BiAsTe3 (C2/m)
functional: HSE06+D3(BJ)
V/N: 30 Å³ per atom

PdNi2AgIn6 (Pm)
functional: DFT-r2SCAN
V/N: 19 Å³ per atom

Sc2PdCu2 (I4/mmm)
functional: HISS
density of states N(E) averaged over approximately EF ± 0.2 eV: 0.375 states/eV per atom

MoRu4Al3 (Fmmm)
functional: PET-MAD-S 1.6 (machine-learned potential)
V/N: 14 Å³ per atom

alpha-carbon tetrafluoride, pressure: 3 GPa
functional: HSE06+D3
V/N: 11 Å³ per atom
experiment: CF4 (C2/c) at ambient pressure: volume = 13.32 Å³/atom (diffraction)

Mg2Cd3ZnO6 (P2/m), uniaxially strained by -1.5% along [010], zero transverse strain
functional: DFT-PBEsol
remark: doubtful: the gap is so narrow that the bands may be inverted
electron band mass: 0.18 m_0

Ge3TeSeS4, two-dimensional structure
functional: rSCAN
orientationally averaged effective hole mass (harmonic average): 0.402 m_0

C14H14N4O6 (P-1), +1.2% uniaxial strain along [010]
functional: HSE06+D3
calculated bandgap: 3.6 eV

B4PAsSb2 (Pmm2)
functional: DFT-HSE06
remark: doubtful: it includes the strain energy of another functional's geometry
formation energy: 0.1 eV per atom

La2CoPt3Ge4 (P-4m2), no spin
functional: DFT-r2SCAN
remark: doubtful: it includes the strain energy of another functional's geometry
relative energy (reference: run with ferromagnetic initial moments): 372.7 meV per Co atom

PtNi3S6 (R-3), R-3-ordered, unlike-pair fraction 12%
functional: DFT-HSE06
remark: doubtful: it includes the strain energy of another functional's geometry
total energy with respect to the R3-ordered phase: 10.47 meV per atom

lanthanum ferrite (LaFeO3) (Imma)
functional: PBEsol+DMFT
maximum dynamically screened moment of a d shell in the paramagnetic state: 4.627 Bohr magnetons
maximum instantaneous local moment of a d shell: 4.661 Bohr magnetons